Compound, Space group, Case, Method, Remark, Highest zone-center phonon frequency [cm-1], expt.
hexagonal tantalum nitride TaN, P63/mmc, -4.5% biaxial strain in the (0001) plane, DFT (r2SCAN), without LO-TO splitting, 613, -
trigonal HfSiC2, P3m1, -, PET-OMat-S (machine-learned potential), without LO-TO splitting, 802, -
monoclinic MoTi3Si3Ge, Pm, -, PET-MAD-S 1.6 (machine-learned potential), without LO-TO splitting, 445, -
rutile TiO2, P42/mnm, "+2% uniaxial strain along [001], other dimensions held", DFT-PBEsol, without LO-TO splitting, 774, "unstrained TiO2 (rutile, P42/mnm): highest zone-centre phonon = 826 cm⁻¹ (Raman-active B2g mode)"
orthorhombic niobium oxide Nb2O5, Pmmn, "+2% uniaxial strain along [001], other dimensions held", DFT-PBEsol, without LO-TO splitting, 951, "unstrained Nb2O5 (H, P2/m): highest zone-centre phonon = 995 cm⁻¹ (298 K)"
rhombohedral KS3Cl, R3m, -, DFT-PBEsol, without LO-TO splitting, 528, -
WMoSe4, P-6m2, -, PBE+D3(BJ), without LO-TO splitting, 349, -
wurtzite AlSb, -, -, DFT-PBEsol, without LO-TO splitting, 319, AlSb (F-43m): highest zone-centre phonon = 319 cm⁻¹ (infrared reststrahlen reflectivity)
orthorhombic barium titanium oxide BaTiO3, Amm2, +2.4% biaxial strain in the (001) plane, DFT-PBEsol, without LO-TO splitting, 508, unstrained BaTiO3 (Amm2): highest zone-centre phonon = 532 cm⁻¹ (Raman scattering)
cubic Si3Ge5, P-43m, -1% biaxial strain in the (001) plane, DFT-PBE, without LO-TO splitting, 399, -
tetragonal niobium nitride NbN, I41md, -1.5% biaxial strain in the (001) plane, DFT (r2SCAN), without LO-TO splitting, 594, -
δ-WN, P-6m2, -, MACE-MPA-0 (machine-learned potential), without LO-TO splitting, 578, -
rhombohedral magnesium mercury sulfide MgHgS2, R3m, +1.5% biaxial strain in the (0001) plane, DFT (r2SCAN), without LO-TO splitting, 328, -
rhombohedral bismuth sulfide Bi2S3, R-3m, +1.5% biaxial strain in the (0001) plane, optB88-vdW, without LO-TO splitting, 244, -
tetragonal neodymium iron cobalt germanide NdFeCoGe2, I-4m2, -, SevenNet-l3i5 (machine-learned potential), without LO-TO splitting, 283, -
tetragonal scandium lutetium aluminum oxide ScLuAl2O6, I-42m, -, MACE-MPA-0+D3(BJ) (machine-learned potential), without LO-TO splitting, 856, -
TiMo, Cmmm, +3.6% shear strain between [100] and [010], EAM (force field), doubtful: it relaxed to a cell whose proportions differ from the given one's by over 8%; without LO-TO splitting, 294, -
monoclinic SnGe5Se2Te4, Cm, -, PET-OMat-S (machine-learned potential), without LO-TO splitting, 176, -
trigonal cadmium zinc sulfide CdZnS2, P3m1, -1% biaxial strain in the (11-20) plane, PET-OMAD-S (machine-learned potential), without LO-TO splitting, 328, -
NiCuAl2, P4/mmm, -, DFT (r2SCAN), without LO-TO splitting, 362, -
trigonal ZnAl2 intermetallic, P-3m1, "-3% biaxial strain in the (0001) plane, other dimensions held", DFT (r2SCAN), "doubtful: the k-mesh, or the interpolation on it, may be too coarse; without LO-TO splitting", 305, -
tetragonal Ga2InB2As5, I-4m2, -, PET-MAD-S 1.6 (machine-learned potential), without LO-TO splitting, 589, -
tetragonal ZrSnMg2S2O4, I4/m, -, MACE-MPA-0 (machine-learned potential), without LO-TO splitting, 765, -
cubic In4SbP3, P-43m, -, r2SCAN+D3(BJ)-ATM, without LO-TO splitting, 305, -